First-principles data

EuSn₂Ge₃ (space group Pbcm, #57) by PBE+U -> magnetic moment 1.18 Bohr magnetons per atom
CSi7 (space group Pm), -3% uniaxial strain along [100] by MACE-MPA-0 (machine-learned potential) -> strain-induced change in total energy 8.159 meV per atom, σ_uniaxial (tensile > 0) -4.901 GPa
Ga₃PAs₂ (space group P3m1, #156) by r2SCAN -> volume per atom 21.9 Å³/atom
K2Ca2AsSb (space group P4mm) by MACE-MPA-0 (machine-learned potential) -> elastic stiffness c44 8.93 GPa, Hill-averaged Poisson ratio 0.285, aggregate compressional wave velocity VP 3.855 km/s, isotropic aggregate VS 2.115 km/s, Debye temperature derived from elastic moduli 213.5 K
LiO (space group P-62m) by PBEsol -> volume per atom 8.1 Å³/atom [experiment: LiO (P63/mmc): volume = 8.47 Å³/atom (diffraction)]
Nb₃WO₈ (space group P2/m, #10), +2% biaxial strain parallel to (001), zero out-of-plane strain by PW91 -> electronic DOS in a window of about ±0.4 eV centered on the Fermi energy 0.474 states/eV per atom
ordered SrHf₀.₅Ti₀.₅O₃ (space group Amm2, #38), uniaxially strained by -2.4% along [100] by r2SCAN -> direction-averaged hole mass mh (harmonic mean) 1.314 mₑ, strain-induced change in total energy 7.053 meV per atom, σ_uniaxial (tensile > 0) -7.032 GPa
K₅NaSe₃ (space group P6̄2m, #189), under 3 GPa by PBE -> calculated direct gap Eg,dir 1.165 eV
Cs₂NaAlCl₆ (space group Fm3̄m, #225) by PBE -> calculated direct gap Eg,dir 4.185 eV
TaNb2VO10 (space group Amm2) by r2SCAN (remark: without LO-TO splitting) -> highest-frequency Γ mode without LO–TO splitting 996 cm⁻¹
SnGe (space group P63mc), +2.4% biaxial strain in the (11-20) plane, other dimensions held by LDA -> strain-induced change in total energy 13.69 meV per atom, avg. in-plane stress (+ = tension) 3.012 GPa
LaMnCuGe₂ (space group I4̄m2, #119) by PBE -> crystal density 7.060 g cm⁻³, average nearest-neighbor distance 2.655 Å, cell length a 4.231 Å, c lattice constant 10.58 Å, ⟨dNN⟩ (Cu site, 4-fold coordination) 2.502 Å
YbMg₂Bi₂ (space group P3̄m1, #164), +2.4% biaxial strain parallel to (0001), zero out-of-plane strain by r2SCAN+rVV10 (remark: 4f levels left out) -> calculated band gap Eg 0.59 eV [experiment: unstrained YbMg2Bi2 (P-3m1): band gap = 0.3 eV (powder, thermal gap from Arrhenius fit of intrinsic resistivity)]
nickel ditelluride (NiTe₂) (space group P3̄m1, #164), at the lattice parameters of PdTe₂ by rev-vdW-DF2 (remark: doubtful) -> polarization-averaged intraband plasma energy 4.629 eV, in-plane Drude plasma frequency 4.792 eV
ordered In₀.₇₅Ga₀.₂₅Te₀.₂₅Se₀.₇₅ (space group P3m1, #156), (0001) in-plane biaxial strain of +1.2% by PBE+D3(BJ) -> volume per atom 29.8 Å³/atom
Rb₂PtH₄ (space group I4/mmm, #139) by MACE-MPA-0 (machine-learned potential) -> bulk modulus B0 20 GPa
LaTiSi2 (space group Pmn21), +1% biaxial strain in the (001) plane by LDA -> electronic DOS in a window of about ±0.2 eV centered on the Fermi energy 0.675 states/eV per atom, strain-induced change in total energy 2.743 meV per atom, avg. in-plane stress (+ = tension) 2.261 GPa
Nb₂Ti₃N₅ (space group I4/mmm, #139), uniaxially strained by +3% along [100] by PET-OMat-S (machine-learned potential) -> strain-induced change in total energy 8.651 meV per atom, σ_uniaxial (tensile > 0) 8.839 GPa
silicon(IV) sulfide (SiS₂) (space group P2₁/c, #14), (100) in-plane biaxial strain of +1% by PBE+D3(BJ) -> volume per atom 22.7 Å³/atom [experiment: unstrained SiS2 (I-42d): volume = 21.34 Å³/atom (diffraction)]
ordered Ga₀.₂₅Al₀.₇₅As₀.₇₅Sb₀.₂₅ (space group Ima2, #46) by PET-OMat-S (machine-learned potential) -> Voigt–Reuss–Hill shear modulus 35.76 GPa, modulus of elasticity (Hill average) 89.18 GPa, highest Γ-point phonon frequency of the simulation cell 354.4 cm⁻¹, configurational energy (R3m ordering taken as zero) 2.944 meV per atom, Hill-averaged Poisson ratio 0.247, empirical-model Hv 5.399 GPa
Ta₆Mn₁₆Si₇ (space group R3̄m, #166) by PBE -> volume per atom 12.6 Å³/atom
AsTe (space group Fm3̄m, #225) by PBE -> volume per atom 26.1 Å³/atom
cubic perovskite barium metatitanate, starting symmetry: Pmmm by rigid-ion Morse (force field) -> bulk modulus B0 163 GPa [experiment: bulk modulus = 200 GPa (cubic perovskite)]
cubic calcium zirconium trioxide (space group Pm3̄m, #221) by LDA -> calculated band gap Eg 3.23 eV